Calculated properties

[r²SCAN] tetragonal Pb2Zn2SeTe3 (space group P-4m2): E_f = -0.41 eV atom⁻¹
[PET-OMat-S (machine-learned potential)] tetragonal Y5CoPd4 (space group P4/mmm): cell volume per atom = 21.2 Å³ per atom
[rSCAN] cubic Rb2NbBr6 (space group Fm-3m): theoretical Eg = 0.00 eV
[PET-OMat-S (machine-learned potential)] rhombohedral Ti4IrNi3 (space group R-3m), (0001) in-plane biaxial strain of +1.6%: cell volume per atom = 14.2 Å³ per atom
[PET-MAD-S 1.6+D3(BJ) (machine-learned potential)] monoclinic Hf3S5Se (space group Cm): cell volume per atom = 22.9 Å³ per atom
[PBEsol+D3] chalcopyrite CdGeAs2 (space group I-42d): cell volume per atom = 24.3 Å³ per atom
[PBEsol] tetragonal In4AlP3Sb2 (space group I-4m2): E_f = -0.13 eV atom⁻¹
[HSE06+D3] trigonal WSSe (space group P3m1), (0001) in-plane biaxial strain of -0.75%: theoretical direct band gap = 1.332 eV, mh* (harmonic average over directions) = 0.653 m_0, ΔE vs. the undeformed cell = 2.055 meV atom⁻¹, average in-plane stress (tensile positive) = -2.196 GPa; vs lab value: WSSe (alloy, P63/mmc): optical gap = 1.77 eV (1 layer, micro-photoluminescence peak)
[sX-LDA] SbSeO (space group I4/mmm): theoretical Eg = 0.27 eV
[PBEsol] triclinic Ag3AuCd2O8 (space group P-1), (010) in-plane biaxial strain of -3.6%: electron effective mass m* = 1.05 m_0
[HSE06] cubic Li2ZnTi3O8 (space group P213), (001) in-plane biaxial strain of +0.8%: theoretical direct band gap = 4.936 eV
[optPBE-vdW] rhombohedral Y2Cr3Al (space group R-3m): density of states N(E) averaged over approximately EF ± 0.4 eV = 1.401 states/eV per atom
[LDA] LuSeCl (space group Pmmn) (remark: doubtful): electron effective mass m* = 0.48 m_0
[HSE06] La2As4O8BrCl (space group I4/mmm): theoretical Eg = 1.08 eV
[r²SCAN] SrMn2N3 (space group Cmcm), -2.25% biaxial strain in the (010) plane, other dimensions held: density of states N(E) averaged over approximately EF ± 0.4 eV = 0.585 states/eV per atom, ΔE vs. the undeformed cell = 7.313 meV atom⁻¹, average in-plane stress (tensile positive) = -2.975 GPa
[PBEsol+DMFT] WNbSi4C6 (space group P3m1): maximum long-time d-shell magnetic moment in the paramagnetic phase = 0.156 Bohr magnetons, largest instantaneous d-electron local moment = 1.629 Bohr magnetons, effective mass enhancement = 1.045